Gd4Mo4O11 (Pbam) by r2SCAN -> volume 13.0 Å^3/atom [expt.: volume 12.93 Å³/atom (293 K, diffraction)]
chalcopyrite CuAlS2 (I-42d), bands: hse06, direction: fastest, kelvin: 300, field: 100, length: 50, height: 0.83 by ensemble Monte Carlo (on r2SCAN's valleys corrected by HSE06, with an input set by hand) (remark: with an input chosen by hand) -> electron peak velocity v_peak 1.53 10⁷ cm/s, field strength at which the electron drift velocity rises to 90% of its maximum 74 kV/cm, threshold field E_th for peak electron velocity 110 kV/cm, relative decrease in electron velocity between the peak-velocity field and twice that field 22 %, electron drift velocity at 100 kV/cm 1.52 10⁷ cm/s, mean electron energy ⟨E⟩ (F = 100 kV/cm) 0.210 eV